DFT results

Q: What does DFT (r2SCAN) give for the vanadium niobium carbide VNb2C2 (#166)?
A: The ρ_0λ along c is 11.30 10⁻¹⁶ Ω m².

Task: estimate the hybrid DFT (HSE06) result for ordered Zr3Sn0.5Si0.5 (#200).
Answer: incompressibility 107 GPa

Task: estimate the DFT (PBEsol) result for ScNaSSe (R3m).
Answer: average electronic part of the relative permittivity 6.223, mean long-wavelength refractive index 2.494 and extraordinary minus ordinary refractive index -0.587

Task: estimate the WC result for intermetallic WNbAl10 (#149).
Answer: DOS near E_F (about ±0.4 eV) 0.417 states/eV per atom

Q: What does DFT (PBEsol) give for D022 VNi3?
A: The electron-phonon resistivity at 300 K is 13.9 μΩ·cm.

Q: What does hybrid DFT (HSE06) give for ordered Mg0.2Cd0.8S (#160) (-3.6% biaxial strain in the (11-20) plane)?
A: The theoretical lowest direct band-gap energy E_dir is 2.315 eV, the ΔE vs. the undeformed cell is 18.24 meV/atom and the average in-plane stress (tensile positive) is -3.198 GPa.

Q: What does DFT (PBEsol) give for chalcopyrite zinc silicon arsenide (remark: doubtful)?
A: The low-frequency dielectric constant is 14.5.

Task: estimate the DFT (r2SCAN) result for Mg2Cd3S3Se2 (#160).
Answer: theoretical bandgap 1.46 eV

Q: What does DFT (PBEsol) give for AgGa3As2Te2 (#115) (remark: doubtful: two programs disagree under PBEsol)?
A: The atomic volume is 26.2 Å^3/atom.

Q: What does DFT (PBEsol) give for the calcium scandium zirconium oxide CaSc2ZrO6 (#146) (remark: without LO-TO splitting)?
A: The ω_max(Γ) is 651 1/cm.

Q: What does hybrid DFT (HSE06) give for intermetallic HfScAu8Zn2 (#2)?
A: The DOS near E_F (about ±0.4 eV) is 0.284 states/eV per atom and the excess enthalpy over a mechanical mixture of C2/m HfAu4Zn and C2/m ScAu4Zn is -3.431 meV/atom.

Q: What does hybrid DFT (HSE06) give for tungsten(VI) oxide (WO3) (#14)?
A: The E_f is -2.12 eV atom⁻¹.
When WO3 (monoclinic, P21/c) is measured, the formation enthalpy is -842.7 kJ/mol (298 K).

Task: estimate the PET-MAD-S 1.6 (machine-learned potential) result for Ca4AsTe2Cl (#139).
Answer: atomic volume 30.0 Å^3/atom

Task: estimate the PET-OMAD-S (machine-learned potential) result for Sc5YN6 (P2/m).
Answer: atomic volume 11.7 Å^3/atom

Task: estimate the hybrid DFT (HSE06) result for the cesium tantalum niobium oxide Cs3Ta2NbO9 (#65).
Answer: atomic volume 13.8 Å^3/atom

Q: What does hybrid DFT (HSE06) give for Ca4AsSbO (#107) (+1.6% biaxial strain in the (100) plane)?
A: The theoretical bandgap is 1.76 eV.

Task: estimate the PET-OMAD-S+D3(BJ) (machine-learned potential) result for Sr2STe (P4/mmm) (remark: without LO-TO splitting).
Answer: ω_max(Γ) 183 1/cm

Task: estimate the DFT (PBEsol) result for t-hafnia (+1.5% biaxial strain in the (110) plane).
Answer: lowest zone-center optical phonon frequency (negative if imaginary) 61.54 1/cm

Q: What does B3LYP give for Sc2GaN3 (Immm) (+1.2% biaxial strain in the (001) plane)?
A: The theoretical lowest direct band-gap energy E_dir is 3.323 eV.

Task: estimate the r2SCAN+D4 result for sodium bismuth sulfide (NaBiS2) (#166).
Answer: theoretical lowest direct band-gap energy E_dir 2.011 eV
Experiment gives NaBiS2 (alloy, Fm-3m) a band gap of 1.4 eV (nanostructure, optical absorption).

Task: estimate the hybrid DFT (HSE06) result for corundum-type indium(III) sulfide (+0.5% biaxial strain in the (10-10) plane) (remark: without LO-TO splitting).
Answer: ω_max(Γ) 340 1/cm
When unstrained In2S3 (beta, I41/amd) is measured, the highest zone-centre phonon is 368 cm⁻¹ (300 K, Raman).

Q: What does hybrid DFT (HSE06) give for ordered Sr0.5Ca0.5Cl2 (#123) (1 + 1 superlattice)?
A: The theoretical bandgap is 6.31 eV.

Q: What does DFT (r2SCAN) give for ordered Al0.5Ga1.5S3 (#1) (remark: doubtful)?
A: The hole effective mass (harmonic mean over directions) is 1.022 m₀.

Task: estimate the AM05 result for Ga2AlSbAs2 (#21).
Answer: DOS near E_F (about ±0.4 eV) 0.350 states/eV per atom

Task: estimate the DFT (PBEsol) result for Ti2Pd2GeSi (#160).
Answer: effective mass of electrons 1.13 m₀

Q: What does hybrid DFT (HSE06) give for Zr6InGa2N3 (C2/m) (on the lattice of Zr6AlGa2N3)?
A: The theoretical bandgap is 0.00 eV.

Q: What does DFT (r2SCAN) give for Mg4HgSTe4 (#160) (on the lattice of Cd4HgSTe4)?
A: The lowest zone-center optical phonon frequency (negative if imaginary) is 21.36 1/cm.

Q: What does DFT (PBEsol) give for intermetallic Mg6Rh2Pd (#164)?
A: The electron-phonon resistivity at 300 K is 7.1 μΩ·cm.

Q: What does DFT (PBEsol) give for anatase TiO2 (I41/amd) (+0.75% uniaxial strain along [100])?
A: The low-frequency dielectric constant is 54.1.
In experiments on unstrained TiO2 (anatase, I41/amd), the static permittivity is 31.

Q: What does GFN1-xTB (tight binding) give for TiPt2S2Se4 (#156) (remark: doubtful: it relaxed to a cell whose proportions differ from the given one's by over 8%; without LO-TO splitting)?
A: The ω_max(Γ) is 272 1/cm.

Q: What does rMS-RPBEl give for caesium hexafluorobromate (CsBrF6) (#166)?
A: The atomic volume is 22.9 Å^3/atom.
Experimentally, CsBrF6 (R-3) has a volume of 17.48 Å³/atom (diffraction).

Q: What does DFT (r2SCAN) give for Na2CuAs (Cmcm) (-2% uniaxial strain along [001])?
A: The atomic volume is 20.5 Å^3/atom.